When NaInS$_2$ (P3m1, trigonal) is calculated with RPA@r2SCAN, the heat of formation is -1.10 eV per atom. We ran r2SCAN+D3(BJ) on Ba2CdCaSe4 (P2/m) and found that its calculated energy gap is 1.88 eV. When Ca$_2$PF (Pmmn, orthorhombic) is calculated with HSE06, the calculated energy gap is 1.92 eV. When KRbAsOF$_5$ (Imm2, orthorhombic) is calculated with HSE06, the volume is 17.2 Å³ per atom. We ran MACE-MPA-0 (machine-learned potential) on HfW$_3$C$_2$As$_2$ (P3m1, trigonal) and found that its K$_0$ is 227 GPa. When ZrAuLi (I4mm) is calculated with PBEsol, the elastic stiffness coefficient c$_{44}$ is 35.99 GPa and the Poisson's ratio ν$_H$ in the Hill approximation is 0.405. We ran LDA on Al$_2$Ga$_2$P$_2$BiSb (Pmm2, orthorhombic) (remark: doubtful: it includes the strain energy of another functional's geometry) and found that its heat of formation is -0.17 eV per atom. When MgLa2Al (P4/mmm) is calculated with HISS, the calculated energy gap is 0.00 eV. We ran PBEsol on HfCuZn$_2$ (F$\bar{4}$3m, cubic) and found that its elastic stiffness coefficient c$_{44}$ is 63.67 GPa, its direction-averaged Drude plasma frequency is 5.622 eV, its mean ρ$_0$ × λ over crystal directions is 11.60 10⁻¹⁶ Ω m², its Poisson's ratio ν$_H$ in the Hill approximation is 0.357, its longitudinal sound speed in the polycrystalline material is 4.208 km s⁻¹ and its polycrystalline shear wave velocity is 1.984 km s⁻¹. When B19 VPt (+4.5% [001] uniaxial strain, lateral dimensions fixed) is calculated with r2SCAN, the mean nearest-neighbor separation is 2.677 Å, the minimum first-shell distance around Pt is 2.677 Å and the longest Pt–neighbour distance in the first coordination sphere is 2.898 Å. When SrZnOTe (P6$_3$mc, hexagonal) is calculated with SevenNet-l3i5 (machine-learned potential), the heat of formation is -1.62 eV per atom. When PtCu$_3$ (Pm$\bar{3}$m, cubic) (+2% axial strain in the [110] direction) is calculated with r2SCAN+rVV10, the DOS near E$_F$ (about ±0.2 eV) is 0.438 states/eV per atom and the mean magnitude of the group velocity on the Fermi surface is 6.035 10⁵ m/s. We ran HSE06 on SrSnSO$_6$ (P312, trigonal) and found that its calculated energy gap is 4.73 eV. We ran HSE06 on BaSr$_3$O$_4$ (Pm$\bar{3}$m, cubic) ((001) plane strained biaxially by +2%, remaining dimensions unchanged) and found that its lowest optical-branch frequency at the BZ center (negative for an imaginary mode) is 73.39 1/cm. When Li$_2$Ta$_2$SeS$_3$ (P3m1, trigonal) (-0.75% axial strain in the [1$\bar{1}$00] direction) is calculated with r2SCAN, the ε(0) is 14.2. We ran SCAN+rVV10 on Cs$_2$MgI$_2$Cl$_2$ (I4/mmm, tetragonal) (-2.25% axial strain in the [100] direction) and found that its ΔE vs. the undeformed cell is 1.421 meV atom⁻¹ and its σ$_{uniaxial}$ (tensile > 0) is -0.536 GPa. We ran r2SCAN+D3(BJ) on W2VC2Si (Cm) and found that its volume is 11.4 Å³ per atom. When AgGaTe2 (R-3m) is calculated with LDA, the calculated energy gap is 0.00 eV. When AgGaTe2 (I-42d) is measured, the band gap is 1.32 eV. We ran PET-MAD-S 1.6 (machine-learned potential) on La4Te2Se2H3F (Cm) and found that its volume is 22.0 Å³ per atom. We ran HSE06 on Sr$_2$CAs$_2$ClBr (Cm, monoclinic) and found that its minimum first-shell distance around C is 1.749 Å and its longest C–neighbour distance in the first coordination sphere is 1.750 Å. When Ca$_5$Mg$_3$Si$_4$ (P$\bar{4}$3m, cubic) is calculated with PBEsol (remark: doubtful), the hole effective mass (harmonic mean over directions) is 2.889 mₑ. When Ga2Al3As5 (I-4m2) is calculated with r2SCAN, the a-axis length is 4.014 Å, the length of lattice vector c is 28.34 Å, the calculated density is 4.327 g/cc and the mean nearest-neighbor separation is 2.456 Å. We ran HSE06 on AlRhF$_6$ (R$\bar{3}$, rhombohedral) (-1.5% axial strain in the [1$\bar{1}$00] direction) and found that its calculated smallest direct gap is 4.390 eV. We ran PBEsol on Ti$_2$Rh$_2$AsP (P$\bar{4}$m2, tetragonal) and found that its θ$_D$^el is 393.4 K. We ran HSE06 on LiAg$_5$In$_2$Al$_4$Se$_{12}$ (I$\bar{4}$, tetragonal) and found that its calculated density is 4.937 g/cc, its mean nearest-neighbor separation is 2.480 Å, its a-axis length is 6.044 Å, its length of lattice vector c is 33.73 Å, its mean nearest-neighbour (NN) distance of silver for a coordination number of 4 is 2.673 Å and its mean nearest-neighbour (NN) distance of lithium for a coordination number of 4 is 2.592 Å. We ran r2SCAN+rVV10 on TiPt$_2$S$_3$Se$_3$ (P3m1, trigonal) (-4.5% isotropic strain within the (0001) plane) and found that its calculated energy gap is 0.00 eV. We ran LDA on Y$_2$Sc$_4$In$_2$PN (I4/mmm, tetragonal) and found that its heat of formation is -1.08 eV per atom. When MgTiN$_2$ (R$\bar{3}$m, rhombohedral) is calculated with r2SCAN, the calculated energy gap is 0.65 eV. We ran LDA on TaNbCSe$_2$ (C2/m, monoclinic) (remark: doubtful: it includes the strain energy of another functional's geometry) and found that its heat of formation is -0.83 eV per atom. When L12 Fe$_3$Pt (+2.4% isotropic strain within the (110) plane) is calculated with PBEsol, the magnetic moment per atom is 2.10 Bohr magnetons per atom. In the lab, unstrained Fe3Pt (Cu3Au (L1_2) type, ordered, Pm-3m) shows a saturation moment per atom of 2.2 μB (extrapolated to 0 K, magnetization). We ran HISS on wurtzite gallium arsenide and found that its volume is 22.4 Å³ per atom. Experimentally, GaAs (F-43m) has a volume of 22.59 Å³/atom (diffraction). When WCuPtNi (I$\bar{4}$m2, tetragonal) is calculated with r2SCAN+rVV10, the DOS near E$_F$ (about ±0.2 eV) is 0.707 states/eV per atom and the mean magnitude of the group velocity on the Fermi surface is 3.017 10⁵ m/s.